| formula | space group | case | method | result | experiment |
|---|---|---|---|---|---|
| LaSc3As4Te4 | Pm | - | HSE06 | computed smallest valence-to-conduction band gap at the same k-point 0.392 eV | - |
| β-copper aluminum oxide | - | - | M08-SO | computed smallest valence-to-conduction band gap at the same k-point 5.583 eV | - |
| MgHgZn2Te2Se2 | P1, no. 1 | - | DD-RSH-CAM | computed smallest valence-to-conduction band gap at the same k-point 2.014 eV | - |
| strontium tin sulfide (SrSnS2) | R-3m, no. 166 | - | HSE06 | computed smallest valence-to-conduction band gap at the same k-point 1.850 eV; hole effective mass (harmonic mean over directions) 0.340 m_e | - |
| BN | F-43m | +2% biaxial strain in the (111) plane | GW (G0W0@PBE) | computed smallest valence-to-conduction band gap at the same k-point 10.58 eV | BN (hexagonal (h-BN), P63/mmc): smallest direct gap = 6.45 eV (film, doped, 300 K, photocurrent excitation spectroscopy) |
| SnGe7SeTe7 | Cm, no. 8 | - | HSE06 | computed smallest valence-to-conduction band gap at the same k-point 0.464 eV | - |
| SnO2 (tin dioxide) | Fd-3m, no. 227 | - | QSGW | computed smallest valence-to-conduction band gap at the same k-point 5.127 eV | SnO2 (rutile, P42/mnm): band gap = 3.7 eV |
| ZrGeO4 (zirconium germanate) | I4_1/a, no. 88 | strained +2.25% in shear between [100] and [001] | r2SCANh | computed smallest valence-to-conduction band gap at the same k-point 5.686 eV | - |